formula & symmetry & case & functional & calculated smallest direct gap [eV] & experiment \\
\hline
tetragonal SrPbTi₂O₆ & I4̄2m & - & r²SCAN+rVV10 & 2.373 & - \\
MoO₃ & - & 2D sheet & GLLB-SC & 4.075 & - \\
2H-SiC & P63mc & +1.5% biaxial strain in the (0001) plane & DFT-LDA & 3.688 & unstrained SiC (3C, F-43m): smallest direct gap = 6.0 eV (298 K) \\
LiHgPO4 & Pnma & - & WC & 1.501 & - \\
Ga4N3P & P-43m & on the lattice of Al4N3P & PBE0 & 1.492 & - \\
monoclinic In₂Ga₃AlN₆ & Cm & +2.4% biaxial strain in the (100) plane & HSE06@PBE & 1.917 & - \\
InGaS2 & - & sheet & PBEsol+D3(BJ) & 2.380 & - \\
hexagonal Mg₄As₂Se & P6̄m2 & - & GGA-PBEsol & 0.652 & - \\
antifluorite K₂S & - & - & GW (G₀W₀@PBEsol) & 4.053 & - \\
monoclinic ordered In₀.₅Al₀.₅P₀.₂₅Sb₀.₂₅As₀.₅ & C2 & - & HSEsol & 1.193 & - \\
cubic LaAlO₃ & - & at 9 GPa & PBEsol+D3 & 3.561 & LaAlO3 (R-3c) at ambient pressure: band gap = 5.6 eV (single crystal, optical measurement) \\
trigonal Cd₃SeTe₂ & P3m1 & on the lattice of Hg3SeTe2 & HSEsol & 0.980 & - \\